Simulation summary

Q: What does DD-r2SCANH give for NaBrF2 (space group #194) (-1.5% uniaxial strain along [0001])?
A: The calculated smallest direct gap is 5.759 eV.

Q: What does DFT (r2SCAN) give for half-Heusler HfIrBi?
A: The bulk modulus K is 152 GPa.

Task: estimate the HSE03 result for HfNbW2C4 (space group #65).
Answer: calculated band gap Eg 0.0 eV

Task: estimate the SG4 result for Ag2ZnGeS4 (space group I-42m).
Answer: electron band mass 0.12 m_0

Q: What does hybrid DFT (HSE06) give for Ga4AsP3 (space group #121) (remark: without LO-TO splitting)?
A: The ω_max(Γ) is 382 cm-1.

Task: estimate the DFT (r2SCAN) result for ZrScRh10 (space group #12).
Answer: V/N 15 Å^3/atom

Task: estimate the hybrid DFT (HSE06) result for LaAu4In (space group #216).
Answer: aggregate compressional wave velocity VP 3.258 km/s, S-wave velocity of the polycrystalline material 1.466 km/s and Debye temperature from elastic constants 177.8 K

Q: What does LAK give for NaCrTiS4 (space group #8)?
A: The net magnetic moment μ is 0.4 μB per atom.

Q: What does mBEEF give for InSnSb (space group #186) (-2.4% uniaxial strain along [0001]) (remark: doubtful)?
A: The mean density of states in a window of roughly ±0.2 eV centred on EF is 0.392 states/eV per atom.

Q: What does DFT (r2SCAN) give for AuIrS2 (space group #166)?
A: The formation energy is -0.4 eV/atom.

Q: What does PET-MAD-S 1.6 (machine-learned potential) give for TaSiP (space group #129)?
A: The VRH shear modulus G is 104.1 GPa, the E_VRH is 260.1 GPa, the stiffness matrix element C11 is 310.5 GPa, the stiffness matrix element C12 is 119.8 GPa, the stiffness matrix element C13 is 77.11 GPa and the stiffness matrix element C33 is 388.4 GPa.

Task: estimate the DD-RSH-CAM result for RbSrSb (space group #129) (on the lattice of RbSrAs).
Answer: calculated band gap Eg 2.5 eV

Q: What does DFT (r2SCAN) give for Hg3Zn2S5 (space group #44)?
A: The V/N is 23 Å^3/atom.

Q: What does hybrid DFT (HSE06) give for V3Cr2W7 (space group #71) (+1.2% biaxial strain in the (100) plane)?
A: The calculated band gap Eg is 0.0 eV.

Q: What does DFT (PBEsol) give for CaPdZnGe (space group R3m)?
A: The electron-phonon resistivity at 300 K is 38 uOhm cm.

Q: What does HSE12s+SOC give for Nb4Se3S (space group #187) (at 15 GPa)?
A: The calculated band gap Eg is 0.0 eV.

Task: estimate the DFT (r2SCAN) result for GeSiCSn (space group #156).
Answer: a 3.715 Å, lattice parameter c 6.182 Å, crystallographic density Dx 5.201 g/cm3, mean nearest-neighbour (NN) spacing 2.102 Å, d_min(Si–first shell) 1.906 Å and longest Si bond length in the first coordination shell 1.906 Å

Task: estimate the hybrid DFT (HSE06) result for TiTaCu (space group #129).
Answer: calculated band gap Eg 0.0 eV

Task: estimate the DFT (PBEsol) result for InGa2AlAs3P (space group Cm) (remark: doubtful).
Answer: mean electronic dielectric constant ε∞ 12.29 and directionally averaged long-wavelength refractive index 3.506

Q: What does PET-MAD-S 1.6 (machine-learned potential) give for In3GaN4 (space group #121) (+2% biaxial strain in the (001) plane)?
A: The strain energy is 5.391 meV per atom and the average in-plane stress (σxx + σyy)/2 (tensile > 0) is 2.921 GPa.

Task: estimate the DFT (r2SCAN) result for Sr3Ti2GeO9 (space group #164) (on the lattice of Sr3Ti2SnO9).
Answer: calculated smallest direct gap 2.684 eV

Q: What does DFT (r2SCAN) give for Nb3Al5 (space group #65)?
A: The Debye temperature from elastic constants is 503.0 K.

Task: estimate the PET-OMat-S+D3(BJ) (machine-learned potential) result for HfZrS4 (space group #164) (2 + 2 superlattice).
Answer: lattice thermal conductivity (κxx + κyy + κzz)/3 at 300 K 8.400 W/(m·K), lattice thermal conductivity κ⊥ (normal to c) at 300 K 11.94 W/(m·K), c-axis lattice thermal conductivity at 300 K 1.326 W/(m·K) and directionally averaged lattice thermal conductivity at 300 K without isotope scattering 8.523 W/(m·K)

Q: What does DFT (r2SCAN) give for kesterite-type Cu2ZnSnS4 (+2.4% biaxial strain in the (001) plane)?
A: The perpendicular strain ε⊥ along the (001) normal is -3.009 %.

Q: What does hybrid DFT (HSE06) give for Fe3N2 (space group I4/mmm) (-0.75% uniaxial strain along [100]) (remark: not the ground state)?
A: The calculated band gap Eg is 0.0 eV.

Task: estimate the TM result for TiFeCo3Au (space group #160) (remark: doubtful).
Answer: mean density of states in a window of roughly ±0.4 eV centred on EF 0.923 states/eV per atom, spin polarisation of the electronic states near the Fermi level -50.94 % and maximum atom-resolved spin moment 2.510 μB

Q: What does r2SCAN-L give for Cd2AsI (space group I-42d)?
A: The direction-averaged hole mass mh (harmonic mean) is 0.698 m_0.

Task: estimate the DFT (PBEsol) result for TiNi3Cu2 (space group P4/mmm).
Answer: mean density of states in a window of roughly ±0.2 eV centred on EF 0.519 states/eV per atom, ħω_p (directional average) 3.144 eV, Drude ħω_p (ab-plane component) 3.443 eV, intraband plasma frequency ωp (E ∥ c) 2.436 eV, directionally averaged resistivity–mean free path product 17.08 10⁻¹⁶ Ω m² and ρ0λ within the basal plane 14.45 10⁻¹⁶ Ω m²

Q: What does SCAN+rVV10 give for orthorhombic CrB?
A: The V/N is 8 Å^3/atom.
When it is measured, the volume is 8.50 Å³/atom (diffraction).

Task: estimate the PET-OMat-S (machine-learned potential) result for MoNiCu2 (space group #99).
Answer: stiffness matrix element C44 111.0 GPa, Voigt-Reuss-Hill Poisson ratio ν_VRH 0.323, aggregate compressional wave velocity VP 5.391 km/s, S-wave velocity of the polycrystalline material 2.758 km/s and Debye temperature from elastic constants 396.0 K

Task: estimate the DFT (PBEsol) result for TiSiTaC3 (space group #44).
Answer: crystallographic density Dx 8.250 g/cm3, mean nearest-neighbour (NN) spacing 2.074 Å, a 2.997 Å, cell parameter along the b axis 4.359 Å, lattice parameter c 9.028 Å and average distance from the Si site to its 6 nearest neighbors 2.082 Å

Task: estimate the DFT (PBEsol) result for Mg8SeSTe6 (space group Pm).
Answer: ε(0) 8